DFT results

## orthorhombic SiSe2, Mn replacing Si, on 1 of 12 sublattice sites
HSE06+D3(BJ) results
calculated largest spacing between adjacent energy levels near the Fermi level: 1.384 eV
calculated HOMO-LUMO energy gap ΔEHL: 0.763 eV
total spin magnetic moment of the cell: 3 μB
maximum spin magnetic moment on a single atom: 3.738 μB
expt.: undoped SiSe2 (phase not stated): band gap = 2.4 eV

## In4PAs2Sb [P-42m], neutral Sb on the As site, 32 atoms per supercell
hybrid DFT (HSE06) results
calculated largest spacing between adjacent energy levels near the Fermi level: 0.332 eV
calculated HOMO-LUMO energy gap ΔEHL: 0.332 eV

## AgIBr2 [C2/m], Cd replacing Ag, on 1 of 8 sublattice sites
hybrid DFT (HSE06) results
remark: doubtful
calculated largest spacing between adjacent energy levels near the Fermi level: 0.768 eV

## BaPbHf2O6 [Amm2]
hybrid DFT (HSE06) results
calculated largest spacing between adjacent energy levels near the Fermi level: 5.105 eV
calculated HOMO-LUMO energy gap ΔEHL: 5.105 eV

## MgMo3S4 [P-1], Se replacing S (site 3 of 4), on 1 of 16 sublattice sites
hybrid DFT (HSE06) results
calculated largest spacing between adjacent energy levels near the Fermi level: 1.904 eV
calculated HOMO-LUMO energy gap ΔEHL: 1.904 eV

## Ca2Nb2O7 [C2/m], Bi replacing Ca, on 1 of 6 sublattice sites
DD-r²SCANH results
calculated largest spacing between adjacent energy levels near the Fermi level: 3.527 eV
calculated HOMO-LUMO energy gap ΔEHL: 1.413 eV
total spin magnetic moment of the cell: 1 μB
expt.: undoped Ca2Nb2O7 (phase not stated): band gap = 4.3 eV (powder)

## n = 2 Ruddlesden–Popper Sr3Ti2O7, In replacing Ti, on 1 of 8 sublattice sites
hybrid DFT (HSE06) results
calculated largest spacing between adjacent energy levels near the Fermi level: 3.016 eV
total spin magnetic moment of the cell: 1 μB
maximum spin magnetic moment on a single atom: 0.330 μB
expt.: undoped Sr3Ti2O7 (layered perovskite, I4/mmm): band gap = 3.2 eV

## MnN2Cl2 [C2/m]
rVV10 results
remark: not the ground state
calculated largest spacing between adjacent energy levels near the Fermi level: 1.618 eV
calculated HOMO-LUMO energy gap ΔEHL: 1.618 eV

## PbPdF4 [I4/mcm]
DSH results
calculated largest spacing between adjacent energy levels near the Fermi level: 5.497 eV
calculated HOMO-LUMO energy gap ΔEHL: 5.497 eV

## Fr2Na3Br5 [C2/m], neutral interstitial H atom, 30 atoms per supercell
DFT (PBEsol) results
calculated largest spacing between adjacent energy levels near the Fermi level: 1.731 eV
calculated HOMO-LUMO energy gap ΔEHL: 1.731 eV

## CsRbHgSn [Amm2], neutral Hg self-interstitial, 32 atoms per supercell
hybrid DFT (HSE06) results
calculated largest spacing between adjacent energy levels near the Fermi level: 0.742 eV
calculated HOMO-LUMO energy gap ΔEHL: 0.742 eV

## Ca2MgS3 [P-3m1], P replacing S (next to 6 Ca), on 1 of 12 sublattice sites
hybrid DFT (HSE06) results
calculated largest spacing between adjacent energy levels near the Fermi level: 2.288 eV
calculated HOMO-LUMO energy gap ΔEHL: 0.000 eV
total spin magnetic moment of the cell: 1 μB
maximum spin magnetic moment on a single atom: 0.330 μB

## Ga7Te10 [R32], Ge substituting for Te (site 1 of 5), 1 in 20
DSH results
calculated largest spacing between adjacent energy levels near the Fermi level: 0.978 eV

## BaAs2O6 [C2/c], P replacing As (6-fold site), on 1 of 8 sublattice sites
hybrid DFT (HSE06) results
calculated largest spacing between adjacent energy levels near the Fermi level: 5.115 eV
calculated HOMO-LUMO energy gap ΔEHL: 5.115 eV

## Cd4S3Se [Pm], neutral vacancy on the Se sublattice, 32 atoms per supercell
r²SCAN+rVV10 results
calculated largest spacing between adjacent energy levels near the Fermi level: 1.947 eV
calculated HOMO-LUMO energy gap ΔEHL: 1.947 eV

## monoclinic WO3 [P21/c], As substituting for W (site 2 of 2), 1 in 8
hybrid DFT (HSE06) results
remark: doubtful: the cell isn't fully relaxed
calculated largest spacing between adjacent energy levels near the Fermi level: 2.383 eV
calculated HOMO-LUMO energy gap ΔEHL: 0.000 eV
total spin magnetic moment of the cell: 0.500 μB
maximum spin magnetic moment on a single atom: 0.114 μB
expt.: undoped WO3 (monoclinic, P21/c): band gap = 2.8 eV

## KCuTe [P63/mmc], neutral interstitial He atom, 24 atoms per supercell
DFT-LDA results
calculated largest spacing between adjacent energy levels near the Fermi level: 0.575 eV
calculated HOMO-LUMO energy gap ΔEHL: 0.575 eV

## Cs2NiAs2 [C2/c], Bi replacing As, on 1 of 12 sublattice sites
HSE12s results
remark: doubtful: the step to a band edge, which was taken from another method's bands, may not hold here
calculated largest spacing between adjacent energy levels near the Fermi level: 1.776 eV
calculated HOMO-LUMO energy gap ΔEHL: 1.776 eV

## ZnReF6 [R-3], Al replacing Zn, on 1 of 4 sublattice sites
DD-RSH-CAM results
calculated largest spacing between adjacent energy levels near the Fermi level: 4.618 eV
calculated HOMO-LUMO energy gap ΔEHL: 0.193 eV
total spin magnetic moment of the cell: 11 μB
maximum spin magnetic moment on a single atom: 1.915 μB

## c-Zr3N4 [I-43d], Co replacing Zr, on 1 of 12 sublattice sites
hybrid DFT (HSE06) results
remark: doubtful
calculated largest spacing between adjacent energy levels near the Fermi level: 0.867 eV
total spin magnetic moment of the cell: 0.250 μB
maximum spin magnetic moment on a single atom: 0.031 μB
expt.: undoped Zr3N4 (cubic (c-Zr3N4), I-43d): band gap = 1.6 eV

## wolframite-type MgWO4 [P2/c], Ir substituting for W, 1 in 8
hybrid DFT (HSE06) results
calculated largest spacing between adjacent energy levels near the Fermi level: 2.371 eV
calculated HOMO-LUMO energy gap ΔEHL: 2.371 eV
total spin magnetic moment of the cell: 3 μB
expt.: MgWO4 (P2/c): optical gap = 4.17 eV (at an unstated temperature, by ultraviolet–visible spectroscopy, on a sample made by solid-state reaction)

## Ba4CaF10 [I4/m], neutral vacancy on the Ba sublattice, 30 atoms per supercell
DFT (PBEsol) results
calculated largest spacing between adjacent energy levels near the Fermi level: 6.138 eV
calculated HOMO-LUMO energy gap ΔEHL: 0.000 eV

## Ga5Al2As7 [Imm2]
HISS results
calculated largest spacing between adjacent energy levels near the Fermi level: 2.100 eV
calculated HOMO-LUMO energy gap ΔEHL: 2.100 eV

## InGaP2 [P-4m2], neutral vacancy on the P sublattice (site 4 of 4), 32 atoms per supercell
hybrid DFT (HSE06) results
remark: doubtful: the cell, or its vacuum, may be too small for this result
calculated largest spacing between adjacent energy levels near the Fermi level: 0.610 eV
calculated HOMO-LUMO energy gap ΔEHL: 0.000 eV
expt.: undoped InGaP2 (phase not stated): band gap = 1.8 eV

## CdHg4Zn3Te8 [Cm], Ga substituting for Hg (site 1 of 4), 1 in 12
hybrid DFT (HSE06) results
calculated largest spacing between adjacent energy levels near the Fermi level: 0.203 eV
calculated HOMO-LUMO energy gap ΔEHL: 0.000 eV

## PbSnSTe [P-1], neutral interstitial H atom, 32 atoms per supercell
hybrid DFT (HSE06) results
calculated largest spacing between adjacent energy levels near the Fermi level: 0.419 eV
calculated HOMO-LUMO energy gap ΔEHL: 0.000 eV

## In3BN4 [P-43m], Ge replacing B, on 1 of 8 sublattice sites
hybrid DFT (HSE06) results
calculated largest spacing between adjacent energy levels near the Fermi level: 0.638 eV
calculated HOMO-LUMO energy gap ΔEHL: 0.000 eV

## anti-Ruddlesden–Popper Ca4Bi2O, N replacing O, on 1 of 5 sublattice sites
hybrid DFT (HSE06) results
calculated largest spacing between adjacent energy levels near the Fermi level: 1.369 eV
calculated HOMO-LUMO energy gap ΔEHL: 0.000 eV

## ZnTiO3 [P-1], neutral vacancy on the O sublattice (2-fold site), 30 atoms per supercell
hybrid DFT (HSE06) results
calculated largest spacing between adjacent energy levels near the Fermi level: 3.306 eV
calculated HOMO-LUMO energy gap ΔEHL: 3.306 eV
expt.: undoped ZnTiO3 (R-3): band gap = 3.1 eV

## Al2PAs [R3m], neutral vacancy on the As sublattice (site 1 of 4), 48 atoms per supercell
DFT (PBEsol) results
remark: doubtful: the moment doesn't fit the electron count, so bands are partly filled on this k-mesh
calculated largest spacing between adjacent energy levels near the Fermi level: 0.395 eV
calculated HOMO-LUMO energy gap ΔEHL: 0.000 eV

## CaGa4O7 [C2/c]
hybrid DFT (HSE06) results
calculated largest spacing between adjacent energy levels near the Fermi level: 4.506 eV
calculated HOMO-LUMO energy gap ΔEHL: 4.506 eV

## In3Se2S [P3m1], neutral vacancy on the Se sublattice (site 1 of 4), 48 atoms per supercell
HSE06+D3(BJ) results
calculated largest spacing between adjacent energy levels near the Fermi level: 0.874 eV
calculated HOMO-LUMO energy gap ΔEHL: 0.874 eV